formula  symmetry  system  functional  calculated smallest direct gap [eV]  expt.
trigonal SnSi3C4  P3m1  -  GW (G₀W₀@PBE)  3.411  -
cubic barium lead titanium oxide Ba2PbTiO6  Fm-3m  -  HSE06  2.649  -
ScYN2  P3m1  on the lattice of ScInN2  MS2  3.180  -
beta-InSe  -  +1.6% equibiaxial strain in (0001), other strain components zero  GW (G₀W₀@PBE)  0.644  unstrained InSe (P63/mmc): band gap = 1.34 eV (12 K, photoluminescence)